DFT results

Compound, Symmetry, System, Functional, Remark, Computed E_gap [eV], experimental value
ScRhZnCd3, "R3m, #160", -, HSE12, doubtful: the gap is so narrow that the bands may be crossed or inverted, 0.13, -
SnSi3, P-4m2, +1.5% uniaxial strain along [100], HSE, -, 0.79, -
NaClF, I4/mmm, -, HSE, -, 3.64, -
Tl2Ga2S3Te, P3m1, at 1 GPa, HSE06+D3(BJ), -, 0.71, -
ordered Ge0.5Sn0.5O2, "Cmmm, #65", -, HSE, -, 2.93, -
Sc2S3, "R-3c, #167", -, HSE, -, 2.60, Sc2S3 (Fddd): band gap 2.8 eV
ordered Ga0.4Al0.6N, "R3m, #160", (0001) plane strained biaxially by -3.6%, r²SCAN, -, 3.35, "Ga0.4Al0.6N (alloy, wurtzite, P63mc): band gap 4.72 eV (film, 295 K, optical transmission)"
CoNiGeSi, Pmn21, -, HSE03+SOC, -, 0.00, -
CaCuIn2, "Cmcm, #63", pressurized to 1 GPa, HISS, -, 0.00, -
CaMg2Sb2, "P-3m1, #164", "uniaxial [11-20] strain of +1.5%, laterally clamped", revPBE0, -, 1.89, -
SiC, Imm2, at 2 GPa, HSE, -, 1.03, "SiC (4H, P63mc) at ambient pressure: band gap 3.23 eV (indirect)"
Ba2FeInO6, "Fm-3m, #225", -, DFT-LDA, not the ground state, 0.00, -